Calculated properties

| Crystal | Space group | System | Theory | Result | expt. |
|---|---|---|---|---|---|
| chalcopyrite MgSnAs₂ | I4̄2d | neutral arsenic self-interstitial (Asᵢ), 32-atom host supercell, chemical potentials taken from the elemental phases | PET-OMat-S (machine-learned potential) | formation energy 1.74 eV | - |
| K₂TaNbO₆ | P4/mmm | neutral oxygen self-interstitial (Oᵢ), 30-atom host supercell, chemical potentials taken from the elemental phases | MACE-MPA-0 (machine-learned potential) | formation energy 4.05 eV | - |
| NbW₃S₂Se₆ | P3m1 | tellurium substituting for selenium (Te_{Se}) (site 1 of 6), 1 in every 18 substituted | rev-vdW-DF2 | substitution energy 0.84 eV | - |
| Si₃C | R3̄m | neutral silicon vacancy (V_{Si}) (next to 4 Si), silicon-rich, 32 atoms/cell | r2SCAN meta-GGA | formation energy 0.14 eV | - |
| TaWMo | I4mm | (1 1 0) slab, film thickness 4.5 Å | DFT (PBEsol) | work function 4.60 eV | - |
| TiSnS2Te2 | P3m1 | neutral Te vacancy (next to 3 Ti), 24-atom cell, from the pure elements | DFT-LDA | formation energy 2.24 eV | - |
| A15 Nb₃Al | - | - | SCAN | formation energy -0.22 eV/atom | formation enthalpy -77 kJ/mol (powder, 298 K, Knudsen effusion vapour pressure) |
| InTe | I4/mcm | (101) surface, 5.4 Å film | DFT (PBE) | electron affinity 4.06 eV | - |